DFT results

cubic CsPbBr3 (Pm-3m) (+0.5% uniaxial strain parallel to [110]) was studied in DFT-LDA, where its mean electron effective mass equals 0.17 m_e.
C6H2Br2N2O (P212121) (under 4 GPa) was studied in r²SCAN+D3(BJ)-ATM, where its volume equals 11.8 Å³/atom. Measurements on C6H2Br2N2O (P212121) at ambient pressure find a volume of 13.87 Å³/atom (200 K, diffraction).
Li3TaNb2Co3Al3 (Cc) was studied in GGA-PBEsol, where its shear modulus (Hill average) equals 84.79 GPa, its Young's modulus (Hill average) equals 210.8 GPa, its highest zone-centre vibration of the computed cell equals 528.3 cm⁻¹, its energy relative to the Imm2 order with 100% unlike pairs equals 161.8 meV/atom, its Poisson's ratio (Hill average) equals 0.243 and its longitudinal speed of sound in a polycrystal equals 6.092 km/s.
V2Nb3MoC4 (P3m1) was studied in RPA@r²SCAN (remark: doubtful: it includes the strain energy of another functional's geometry), where its formation energy equals -0.22 eV/atom.
TiMoRuIr5 (Pmm2) was studied in PET-OMAD-S (machine-learned potential), where its formation energy equals -0.48 eV/atom.
Within r²SCAN, TaZnGa2 (P4/mmm) is found to have a formation energy of -0.09 eV/atom.
TaRu4Au (F-43m) (using the TaFe4Au cell parameters) was studied in TM, where its density of states within about 0.2 eV of the Fermi level equals 1.016 states/eV per atom.
Within r²SCAN, IrCuAl (Imma) is found to have a volume of 12.9 Å³/atom.
Within r²SCAN, VHfCN (R3m) (+1.5% uniaxial strain along [1-100]) is found to have a mean transverse strain of -0.336 %.
Within r²SCAN+D3(BJ), SbCl5 (P21/c) (under 3 GPa) is found to have a longest distance from Cl to its first shell of neighbours of 2.589 Å and a change in volume of -14.16 %.
Within r²SCAN+rVV10, Ni4Cu5Al3 (P3m1) (remark: doubtful: it includes the strain energy of another functional's geometry) is found to have a formation energy of -0.27 eV/atom.
Within HSE, BiVF6 (R-3) (remark: doubtful: it includes the strain energy of another functional's geometry) is found to have a formation energy of -2.90 eV/atom.